First-principles data

When magnesiocoulsonite (MgV2O4) (+1.6% uniaxial strain along [001]) is calculated with r2SCAN (remark: not the ground state), the mean atomic volume is 10.6 Å³/atom. Experiment gives unstrained MgV2O4 (Fd-3m) a volume of 10.66 Å³/atom (diffraction).
We ran LDA on WAl in P4/nmm (on the lattice of WSi) and found that its D(E) averaged from about 0.2 eV below to about 0.2 eV above E_F is 0.466 states/eV per atom and its avg. Fermi velocity v_F is 4.372 10⁵ m/s.
When hexagonal PtCo2Cu3 in #187 is calculated with PBEsol, the bulk elastic modulus is 204 GPa.
When monoclinic Ag2Ga2SSe3 in #5 (-0.8% biaxial strain in the (001) plane) is calculated with SevenNet-0 (machine-learned potential) (remark: without LO-TO splitting), the top zone-centre optical mode is 295 cm⁻¹.
We ran PBEsol on rhombohedral Mg2IrCu3 in #166 and found that its E_f is -0.19 eV atom⁻¹.
We ran rVV10 on trigonal Zr2Pt2Se7Te in #156 (+0.5% uniaxial strain along [1-100]) and found that its mean atomic volume is 24.8 Å³/atom.
When tetragonal ZrTa2N in #129 is calculated with LAK, the D(E) averaged from about 0.2 eV below to about 0.2 eV above E_F is 0.576 states/eV per atom.
When tetragonal CsInTe2 in #119 is calculated with evGW0@r²SCAN, the theoretical E_gap is 1.93 eV. In experiments on CsInTe2 (I4/mcm), the band gap is 2.16 eV.